Calculated properties

- pyrite-type SiP<sub>2</sub> in Pa-3: DFT (PBE) V/N 16 Å3/atom; vs observed: volume 15.36 Å³/atom (diffraction)
- Pd<sub>2</sub>In<sub>3</sub> in P-3m1: DFT (PBEsol) unit cell dimension a 4.535 Å, lattice parameter c 5.501 Å; vs observed: a = 4.535, c = 5.512 Å (D5_13)
- rock-salt LaS in Fm-3m: r2SCAN meta-GGA cohesive energy 5.87 eV atom⁻¹; vs observed: cohesive energy 281.16 kcal/mol, or 6.0961 eV per atom
- CsLu<sub>7</sub>S<sub>11</sub> in Cmce: rev-vdW-DF2 theoretical band gap 1.8 eV
- C40 NbSi<sub>2</sub> in P6<sub>2</sub>22: HSE06 hybrid DFT net magnetization 0.1 μB per atom
- YNiGe3 in Cmmm: r2SCAN meta-GGA formation energy from the elements -0.6 eV atom⁻¹
- monazite LaPO<sub>4</sub>: PBE0 shear modulus of a randomly oriented polycrystal 52.7 GPa, aggregate Young's modulus 137 GPa, polycrystalline Poisson's ratio ν 0.297, second-order elastic constant C<sub>11</sub> 247 GPa, second-order elastic constant C<sub>12</sub> 73.5 GPa, second-order elastic constant C<sub>13</sub> 71.3 GPa; vs observed: shear modulus 58 GPa (polycrystal), Young's modulus 133 GPa (polycrystal), Poisson's ratio 0.28 (monazite)
- Fe2P-type Pt<sub>2</sub>Ge: optB88-vdW formation energy from the elements -0.3 eV atom⁻¹
- zircon-type LuPO<sub>4</sub>: optB86b-vdW compression modulus 156 GPa; vs observed: bulk modulus 169.3 GPa (Hill average of elastic constants measured by Brillouin scattering)
- Cu<sub>2</sub>ZnSnSe<sub>4</sub> in I-42m: r2SCAN meta-GGA unit cell dimension a 5.692 Å, lattice parameter c 11.422 Å; vs observed: a = 5.681, c = 11.34 Å (stannite, 300 K)
- CdI2-type NiTe<sub>2</sub>: LAK spin contribution to the Ni magnetic moment 0.00 Bohr magnetons
- cubic Laves phase NbCr<sub>2</sub>: r²SCANh net magnetization 0.1 μB per atom
- Tl<sub>2</sub>CdSnSe<sub>4</sub> in I-42m, at the r2SCAN+rVV10 geometry: DD-RSH-CAM with spin-orbit coupling theoretical direct band gap 1.01 eV; vs observed: band gap 1.32 eV (300 K, optical absorption)
- ZnSe: HSEsol V/N 22 Å3/atom; vs observed: volume 22.55 Å³/atom (diffraction)
- luberoite (Pt<sub>5</sub>Se<sub>4</sub>): MS2 V/N 18 Å3/atom; vs observed: volume 18.35 Å³/atom (diffraction)
- orthorhombic perovskite LaInO<sub>3</sub>, using the r²SCAN-relaxed structure: G0W0 from r²SCAN theoretical band gap 4.7 eV
- La<sub>5</sub>Si<sub>3</sub> in I4/mcm: MACE-MPA-0 (a learned potential that was trained on PBE), at its own relaxed structure and not DFT's V/N 28 Å3/atom; vs observed: volume 28.05 Å³/atom (diffraction)
- YMnO<sub>3</sub> in P6<sub>3</sub>cm: rVV10 unit cell dimension a 6.154 Å, lattice parameter c 11.580 Å; vs observed: a = 6.128, c = 11.411 Å (180 K, diffraction)
- cubic perovskite RbMnF<sub>3</sub>: HSEsol clamped-ion dielectric permittivity ε(∞) 2.31; vs observed: electronic permittivity 2.09 (single crystal, infrared reflectivity at room temperature)
- CaC2-type LuC2 in I4/mmm: RPBE V/N 13 Å3/atom
- β-FeSi<sub>2</sub>: vdW-DF3-opt2 unit cell dimension a 9.851 Å, unit-cell edge length b 7.742 Å, lattice parameter c 7.790 Å; vs observed: a = 9.863, b = 7.791, c = 7.833 Å (diffraction, on the paper's own axes)
- chalcopyrite ZnGeAs2 in I-42d: DFT (PBE) longitudinal wave velocity v<sub>l</sub> 4.63 km/s, transverse sound velocity 2.70 km/s, Debye temperature 309 K; vs observed: transverse speed of sound 2.73 km/s, Debye temperature 263 K (from elastic constants)
- K<sub>2</sub>Ce(PO<sub>4</sub>)<sub>2</sub> in I4<sub>1</sub>/amd: PBE0 theoretical direct band gap 4.05 eV; vs observed: K2Ce(PO4)2 (P21/c): band gap 2.46 eV (optical absorption)
- AlVTe<sub>2</sub>O<sub>8</sub> in P2<sub>1</sub>/c: revPBE (remark: it relaxed far from the starting structure) V/N 17 Å3/atom; vs observed: volume 13.05 Å³/atom (298 K, diffraction)
- KCl: PBE+D3 longitudinal wave velocity v<sub>l</sub> 4.01 km/s, transverse sound velocity 2.24 km/s, Debye temperature 228 K; vs observed: longitudinal speed of sound 3.93 km/s (from the elastic moduli and density), transverse speed of sound 2.196 km/s (rock salt, single crystal, 298 K, Hill average of single-crystal elastic constants, ultrasonic pulse), Debye temperature 234 K (from elastic constants, ultrasonic elastic constants at low temperature)
- CaZn<sub>2</sub> in Imma: PBE0 second-order elastic constant C<sub>33</sub> 68.6 GPa, second-order elastic constant C<sub>44</sub> 20.0 GPa, second-order elastic constant C<sub>66</sub> 19.3 GPa
- Sr2YNbO6 in P21/c: HSE06 hybrid DFT clamped-ion dielectric permittivity ε(∞) 3.99
- Ba6SbB3S12 in P21/c: B3LYP (remark: it relaxed far from the starting structure) unit cell dimension a 13.312 Å, unit-cell edge length b 21.540 Å, lattice parameter c 8.767 Å, lattice parameter β 102.68 deg
- 1T-ZrS<sub>2</sub>: vdW-DF2 formation energy from the elements -1.7 eV atom⁻¹; vs observed: formation enthalpy -573 kJ/mol (powder, assessed value from the OECD NEA thermochemical review)
- α-Pt<sub>2</sub>Si: DFT (PBEsol) formation energy from the elements -0.7 eV atom⁻¹; vs observed: formation enthalpy -213.4 kJ/mol, or -0.73719 eV/atom
- alpha-SrAl<sub>2</sub>O<sub>4</sub>: rev-vdW-DF2 unit cell dimension a 5.193 Å, unit-cell edge length b 8.833 Å, lattice parameter c 8.440 Å, lattice parameter β 93.59 deg; vs observed: a = 8.447, b = 8.816, c = 5.163 Å (diffraction, on the paper's own axes)
- CaI<sub>2</sub> in P-3m1, at the r2SCAN+rVV10 geometry: an optimally tuned hybrid with spin-orbit coupling theoretical band gap 5.8 eV; vs observed: band gap 6.0 eV